Computed values

* CdZn₄Se₄Te (space group R3m), +2% equibiaxial strain in (0001): DFT-HSE06 lattice constant a 4.217 Å, lattice constant c 50.69 Å, density 5.217 g/cm³, mean distance to the nearest neighbour 2.518 Å, shortest distance from Se to its first shell of neighbours 2.468 Å, longest distance from Se to its first shell of neighbours 2.638 Å
* CaAgBi (space group P6₃mc): DFT-r2SCAN lattice constant a 4.849 Å, lattice constant c 7.839 Å, density 7.426 g/cm³, mean distance to the nearest neighbour 2.989 Å, shortest distance from Bi to its first shell of neighbours 2.912 Å, longest distance from Bi to its first shell of neighbours 3.577 Å [experiment: a = 4.802, c = 7.826 Å (powder XRD)]
* GeSi₅ (space group C222), +3% equibiaxial strain in (001): DFT-HSE06 lattice constant a 5.632 Å, lattice constant b 16.90 Å, lattice constant c 5.348 Å, density 2.780 g/cm³, mean distance to the nearest neighbour 2.391 Å, shortest distance from Ge to its first shell of neighbours 2.422 Å
* MnCoZn₂ (space group I4/mmm), under 9 GPa: DFT-PBEsol lattice constant a 3.588 Å, lattice constant c 7.202 Å, density 8.764 g/cm³, mean distance to the nearest neighbour 2.537 Å, shortest distance from Mn to its first shell of neighbours 2.537 Å, longest distance from Mn to its first shell of neighbours 2.542 Å
* Fe₅Al₃ (space group Cmmm), ε_[001] = -0.75%, uniaxial: DFT-PBEsol lattice constant a 5.641 Å, lattice constant b 7.971 Å, lattice constant c 3.946 Å, density 6.741 g/cm³, mean distance to the nearest neighbour 2.413 Å, shortest distance from Fe to its first shell of neighbours 2.390 Å
* Ti3InN (space group Pm-3m): DFT-r2SCAN lattice constant a 4.188 Å, density 6.160 g/cm³, mean distance to the nearest neighbour 2.267 Å, shortest distance from In to its first shell of neighbours 2.961 Å, longest distance from In to its first shell of neighbours 2.961 Å [experiment: a = 4.19 Å (perovskite), density = 6.15 g/cm³ (cubic, X-ray density)]
* MnB4 (space group Immm), +2.4% biaxial strain in the (100) plane: DFT-PBEsol lattice constant a 2.903 Å, lattice constant b 4.699 Å, lattice constant c 5.475 Å, density 4.366 g/cm³, mean distance to the nearest neighbour 1.811 Å, shortest distance from B to its first shell of neighbours 1.740 Å [experiment: unstrained MnB4 (C2/m): density = 4.45 g/cm³ (X-ray density)]
* SiF₄ (silicon tetrafluoride) (space group I4̄3m): HSE06+D3 (remark: doubtful: two programs disagree under rVV10) lattice constant a 5.427 Å [experiment: a = 5.41 Å (body-centred cubic, X-ray powder diffraction)]